Simulation summary

| compound | space group | system | method | remark | result | lab value |
|---|---|---|---|---|---|---|
| AuLaTe4Zn2 | P2/m | at 4 GPa | hybrid DFT (HSE06) | - | calculated band gap Eg 0.0 eV | - |
| NaO2Y | R-3m | - | PET-OMat-S (machine-learned potential) | - | cell volume per atom 14 A^3/atom | NaO2Y (C2/c): volume 13.62 Å³/atom (diffraction) |
| N5Sc4Y | R-3m | -2% uniaxial strain along [1-100] | DFT (r2SCAN) | - | a-axis lattice constant 3.201 angstrom; cell parameter along the c axis 39.90 angstrom; density 4.710 g cm⁻³; mean distance to the closest neighbouring atom 2.256 angstrom; d_min(Sc–first shell) 2.245 angstrom; longest Sc bond length in the first coordination shell 2.280 angstrom | - |
| BaBiBrCa | R-3m | -1.5% uniaxial strain along [1-100] | DFT (r2SCAN) | - | mean ε_trans 0.541 % | - |
| AsClFe2 | R3m | - | SCAN | - | average DOS within approximately ±0.2 eV of the Fermi level 0.709 states/eV per atom; average vF 1.849 10⁵ m/s; spin polarization around the Fermi energy -58.50 %; maximum atom-resolved spin moment 3.086 μB | - |
| HgLi2S2SnTe2 | P1 | - | DFT (PBEsol) | - | cell volume per atom 27 A^3/atom | - |
| Co6NiRu | P4/mmm | - | DFT (PBEsol) | - | bulk modulus 245 GPa | - |
| Pt2Se6Ti | C2/m | - | r²SCAN+rVV10 | - | cell volume per atom 22 A^3/atom | - |
| AlCMo2 MAX phase | - | - | DFT (PBEsol) | - | average DOS within approximately ±0.2 eV of the Fermi level 0.486 states/eV per atom | - |
| Cl4Li2Mn | I-42m | - | DFT (PBEsol) | without LO-TO splitting | top zone-centre optical mode 345 cm⁻¹ | - |
| Ca4SSb2 | I-42d | +0.5% biaxial strain in the (001) plane | DFT (r2SCAN) | - | strain energy Es 0.397 meV atom⁻¹; mean in-plane stress σ∥ (positive = tensile) 0.498 GPa | - |
| Cs2RbCrF6 | Fm-3m | - | PBEsol+SOC | - | maximum atom-resolved spin moment 2.796 μB; largest orbital moment magnitude on any atom 0.036 μB | - |